Simulation summary

We ran PBE0 on tetragonal Ba2 O6 Ta1 V1 (I4/mmm) and found that its magnetic moment per atom is 0.00 μB/atom.

We ran r²SCAN on a Ho₂V₂O₇ pyrochlore(1 1 0) slab and found that its work function is 3.88 eV.

We ran r²SCAN on the (112) surface of Sr10GaGe5 (I422) and found that its surface energy is 0.58 J m-2.

When a tetragonal Cu1 Fe2 Ge4 Ni1 O24 Sr8(0 0 1) slab (P4mm) is calculated with r²SCAN, the surface energy is 0.99 J m-2.

When rhombohedral Pt2 Te3 (R3̄) is calculated with r²SCAN, the volume is 25.1 Å^3/atom. In experiments on Pt2 Te3 (R-3m), the volume is 23.54 Å³/atom (diffraction).

We ran r²SCANh on cubic Bi3 In5 O12 (Ia3̄d) and found that its magnetic moment per atom is 0.00 μB/atom.

When triclinic Hf22 N16 O24 Sn1 U1 (P1) is calculated with r²SCANh (remark: the magnetic order is undecided), the max. atomic moment is 1.56 Bohr magnetons and the magnetisation μ_0M is 0.03 T.

We ran r²SCAN on tetragonal Al1 Ba1 Li1 Mg1 N4 Si1 (I4̄) and found that its calculated band gap is 2.75 eV.